Calculated properties

[DFT-HSE06] Ca₃Cd₂As₂Se₂ (R3̄m): calculated minimum direct band gap = 1.89 eV
[DFT-r2SCAN] YGe (Pnma): formation energy per atom = -0.98 eV atom⁻¹
[DFT-r2SCAN] Hf₅MoN₆ (C2/m): formation energy per atom = -1.64 eV atom⁻¹
[DFT-r2SCAN] V₆SiC₄ (Cmcm): volume = 10.2 Å³/atom
[r²SCAN+rVV10] Li₃ThSnAs₃ (R3̄m): bulk modulus B0 = 51 GPa
[DFT-HSE06] Rb5AuSe2 (I4/mcm): calculated minimum direct band gap = 0.90 eV, calculated band-gap energy (incl. SOC) = 0.84 eV
[r²SCAN+rVV10] CaCdTe₂ (R3̄m): net spin moment = 0.00 μB per atom
[r²SCAN+rVV10] Mg₃ZnTe₄ (P4̄3m), neutral vacancy on the Zn sublattice (VZn): change in total cell magnetization due to one vacancy = 2 μB
[DFT-r2SCAN] Zr3SeS4 (R-3m): volume = 22.1 Å³/atom
[RPBE against the same structure] UNi₂P₂ (I4/mmm), compare: structure: RPBE energy relative to the lower-energy structure reported for its trial = 48 meV per atom
[r²SCAN+D4] (As₄S₅)(S₈)₃ (P1): volume = 27.4 Å³/atom
[the study of a defect in HSE06 (with r²SCAN's lattice and size correction)] TlBa₆Lu₂Ta₃O₁₈ (I4/m), vacancy on the O sublattice (VO): EC − ED (HSE06) = 2.00 eV, HSE06 energy separation between the deepest anion vacancy level and the nearer band edge = 2.00 eV
[DFT-r2SCAN] Ba₂LuSi₂O₂S₄F₃ (P4/mmm), gap: HSE06, wavelength: 589, thickness: 500: calculated Kane energy EP of the lowest direct interband transition = 0.00 eV
[r²SCAN+rVV10] KNaCdTe2 (Pnma): G = 13 GPa, elastic modulus = 32 GPa
[DFT-r2SCAN] Ta₅Nb₂Te (Pmmm): G = 91 GPa, elastic modulus = 235 GPa
[DFT-HSE06] Y₃GaO₆ (Cmc2₁): calculated minimum direct band gap = 5.60 eV, ρ_calc = 5.44 g cm⁻³, energy relative to competing phases = 6 meV per atom [expt.: band gap 5.49 eV (powder, UV-visible absorption)]
[r²SCAN+rVV10] HfTi₂O₆ (C2/m): ρ_calc = 6.02 g cm⁻³, energy relative to competing phases = 69 meV per atom, atomization energy per atom = 7.21 eV atom⁻¹
[r²SCAN+rVV10] MgHg₂S₃ (Imm2): formation energy per atom = -0.67 eV atom⁻¹
[DFT-r2SCAN] CaNi4Sn2 (I4/mcm): net spin moment = 0.00 μB per atom
[DFT-r2SCAN] lanthanum dysprosium oxide (Pnma) (remark: 4f moments left out): net spin moment = 0.00 μB per atom
[DFT-r2SCAN] Ta₃W₂Ni₄ (P4/mmm): ρ_calc = 14.94 g cm⁻³, energy relative to competing phases = 16 meV per atom, atomization energy per atom = 6.73 eV atom⁻¹, density of states at the Fermi energy = 0.40 per eV per atom
[r²SCAN+rVV10] Bi₂₃MoAs₈Te₂₄ (Cm): formation energy per atom = -0.12 eV atom⁻¹
[DFT-r2SCAN] Sc₃Ti₂Ge₃ (Pnma): formation energy per atom = -0.74 eV atom⁻¹
[r²SCAN+rVV10] Mo₃SiAs₃ (P6₃/m): net spin moment = 0.00 μB per atom